Computed values

2H-Ag
functional: r²SCAN
electronic DOS in a window of about ±0.4 eV centered on the Fermi energy: 0.265 states/eV per atom
polycrystalline shear modulus in the Voigt-Reuss-Hill approximation: 30.18 GPa
aggregate Young's modulus Y (VRH): 82.44 GPa
elastic stiffness constant C11: 142.6 GPa
elastic stiffness constant C12: 88.63 GPa
elastic stiffness constant C13: 72.30 GPa
lab value: Ag (Fm-3m): shear modulus = 29 GPa (polycrystal, cast block, average over directions, torsion); Ag (fcc, Fm-3m): Young's modulus = 75 GPa

orthorhombic La1 Mn1 Rh2 Y1 [Pmmm, orthorhombic], superlattice with 1/1 periodicity
functional: GGA-PBEsol
electronic DOS in a window of about ±0.4 eV centered on the Fermi energy: 0.850 states/eV per atom
spin polarization near the Fermi level: -25.67 %
largest local magnetic moment (spin contribution): 3.430 μ_B

tetragonal Al1 Nb1 Ta1 W1 [P4mm, tetragonal], superlattice with 3/3 periodicity
functional: r²SCAN
electronic DOS in a window of about ±0.4 eV centered on the Fermi energy: 0.591 states/eV per atom

orthorhombic Pd1 Pt1 V1 [Pmmm, orthorhombic], superlattice with 1/1 periodicity
functional: vdW-DF3-opt2
electronic DOS in a window of about ±0.4 eV centered on the Fermi energy: 0.789 states/eV per atom

orthorhombic Al1 Sn1 Ta3 Zr1 [Aem2, orthorhombic], superlattice with 1/1 periodicity
functional: MGGAC
electronic DOS in a window of about ±0.4 eV centered on the Fermi energy: 0.582 states/eV per atom

monoclinic As1 Ga6 N3 P2 [Pm, monoclinic]
functional: WC
electronic DOS in a window of about ±0.4 eV centered on the Fermi energy: 0.033 states/eV per atom

MoFe3Co [Cm]
functional: GGA-PBEsol
electronic DOS in a window of about ±0.4 eV centered on the Fermi energy: 0.950 states/eV per atom
spin polarization near the Fermi level: -25.68 %
largest local magnetic moment (spin contribution): 2.268 μ_B

tetragonal Mn1 Nb2 Zr1 [P4/mmm, tetragonal]
functional: LDA
electronic DOS in a window of about ±0.4 eV centered on the Fermi energy: 0.986 states/eV per atom

orthorhombic As1 Ba1 Co1 P1 Rh1 [C222, orthorhombic], superlattice with 1/1 periodicity
functional: AM05
electronic DOS in a window of about ±0.4 eV centered on the Fermi energy: 0.786 states/eV per atom

orthorhombic Al1 Co1 Ge1 [Pnma, orthorhombic]
functional: GGA-PBEsol
electronic DOS in a window of about ±0.4 eV centered on the Fermi energy: 0.534 states/eV per atom

orthorhombic Co2 Pd1 Zr2 [Immm, orthorhombic]
functional: BLYP
electronic DOS in a window of about ±0.4 eV centered on the Fermi energy: 0.946 states/eV per atom

monoclinic ordered Zr0.5Ti0.5Se2 [P2/m, monoclinic]
functional: LDA
electronic DOS in a window of about ±0.4 eV centered on the Fermi energy: 0.315 states/eV per atom

Ba2Sr2Hg3Ga [Pmm2], 1 + 1 superlattice
functional: GGA-PBEsol
electronic DOS in a window of about ±0.4 eV centered on the Fermi energy: 0.825 states/eV per atom

GdErB3C2 [Amm2], 1 + 1 superlattice
functional: GGA-PBEsol
remark: doubtful
electronic DOS in a window of about ±0.4 eV centered on the Fermi energy: 0.985 states/eV per atom

trigonal Ag2 Li1 Sb2 Yb1 [P-3m1, trigonal]
functional: r²SCAN
remark: doubtful: the average over energy may be far from the value at the Fermi level itself, and can even change the other way
electronic DOS in a window of about ±0.4 eV centered on the Fermi energy: 1.998 states/eV per atom

orthorhombic Cr1 Fe1 In1 Y2 [Pmma, orthorhombic], superlattice with 2/2 periodicity
functional: GGA-PBEsol
electronic DOS in a window of about ±0.4 eV centered on the Fermi energy: 1.034 states/eV per atom
polycrystalline shear modulus in the Voigt-Reuss-Hill approximation: 32.06 GPa
aggregate Young's modulus Y (VRH): 85.31 GPa
Hill-averaged Poisson ratio: 0.330
polycrystalline P-wave velocity: 4.414 km s⁻¹
S-wave velocity of the polycrystalline material: 2.221 km s⁻¹

La2Y2PTeSe2 [Pm], 1 + 1 superlattice
functional: r²SCAN
electronic DOS in a window of about ±0.4 eV centered on the Fermi energy: 0.417 states/eV per atom

C15 TaV2
functional: HSE
electronic DOS in a window of about ±0.4 eV centered on the Fermi energy: 1.151 states/eV per atom
polycrystalline shear modulus in the Voigt-Reuss-Hill approximation: 10.51 GPa
aggregate Young's modulus Y (VRH): 31.03 GPa
elastic stiffness constant C11: 260.9 GPa
elastic stiffness constant C12: 199.5 GPa
elastic stiffness constant C44: 4.10 GPa
lab value: shear modulus = 47.8 GPa (10 K, resonant ultrasound spectroscopy); TaV2 (alloy, Im-3m): Young's modulus = 143.8 GPa (295 K, resonant ultrasound spectroscopy)

tetragonal Co2 Ge2 Mo1 Pd1 [P4mm, tetragonal]
functional: optB88-vdW
remark: doubtful: the average over energy may be far from the value at the Fermi level itself, and can even change the other way
electronic DOS in a window of about ±0.4 eV centered on the Fermi energy: 1.048 states/eV per atom

Mg2Cd4AlGa [Amm2], 1 + 1 superlattice
functional: SG4
remark: doubtful: the cells may differ in a second way, such as a distortion that only some of them made, so their differences needn't come from the stated change
electronic DOS in a window of about ±0.4 eV centered on the Fermi energy: 0.315 states/eV per atom

monoclinic ordered Hf0.25Zr0.25Ti0.5Te2 [P2/m, monoclinic], superlattice with 2/2 periodicity
functional: vdW-DF-C09
electronic DOS in a window of about ±0.4 eV centered on the Fermi energy: 0.450 states/eV per atom

tetragonal As2 Ba1 Cr1 Ni1 [I-4m2, tetragonal]
functional: TM
electronic DOS in a window of about ±0.4 eV centered on the Fermi energy: 0.480 states/eV per atom
spin polarization near the Fermi level: 46.52 %
largest local magnetic moment (spin contribution): 2.370 μ_B

orthorhombic Co1 Ta1 Zr1 [Fmmm, orthorhombic]
functional: GGA-PBEsol
electronic DOS in a window of about ±0.4 eV centered on the Fermi energy: 1.037 states/eV per atom

orthorhombic Co2 Mo2 Ta1 Ti2 W1 [Pmm2, orthorhombic], superlattice with 1/1 periodicity
functional: GGA-PBEsol
electronic DOS in a window of about ±0.4 eV centered on the Fermi energy: 1.057 states/eV per atom
spin polarization near the Fermi level: 4.51 %
largest local magnetic moment (spin contribution): 0.760 μ_B

orthorhombic Pd3 S1 [Cmcm, orthorhombic]
functional: GGA-PBEsol
electronic DOS in a window of about ±0.4 eV centered on the Fermi energy: 0.544 states/eV per atom

rhombohedral Pd3 Pt3 Ti2 [R-3m, rhombohedral], superlattice with 2/2 periodicity
functional: r²SCAN
remark: doubtful: the average over energy may be far from the value at the Fermi level itself, and can even change the other way
electronic DOS in a window of about ±0.4 eV centered on the Fermi energy: 0.632 states/eV per atom

trigonal Cr3 Fe3 N2 [P312, trigonal], superlattice with 2/2 periodicity
functional: r²SCAN
electronic DOS in a window of about ±0.4 eV centered on the Fermi energy: 0.749 states/eV per atom
spin polarization near the Fermi level: -10.23 %
largest local magnetic moment (spin contribution): 2.704 μ_B

tetragonal Ge1 Pt1 Si1 Sn1 Sr1 [P4mm, tetragonal], superlattice with 1/1 periodicity
functional: GGA-PBEsol
electronic DOS in a window of about ±0.4 eV centered on the Fermi energy: 0.298 states/eV per atom
polycrystalline shear modulus in the Voigt-Reuss-Hill approximation: 36.79 GPa
aggregate Young's modulus Y (VRH): 96.73 GPa
Hill-averaged Poisson ratio: 0.315
polycrystalline P-wave velocity: 4.162 km s⁻¹
S-wave velocity of the polycrystalline material: 2.164 km s⁻¹

MoWN2 [P-6m2], 1 + 1 superlattice
functional: HSE
electronic DOS in a window of about ±0.4 eV centered on the Fermi energy: 0.450 states/eV per atom

D022 TaAl3 [I4/mmm]
functional: LDA
electronic DOS in a window of about ±0.4 eV centered on the Fermi energy: 0.195 states/eV per atom

cubic Ga2 Y1 [Fd-3m, cubic]
functional: MS0
electronic DOS in a window of about ±0.4 eV centered on the Fermi energy: 0.424 states/eV per atom

PtCoO2 [R-3m]
functional: GGA-PBEsol
electronic DOS in a window of about ±0.4 eV centered on the Fermi energy: 0.252 states/eV per atom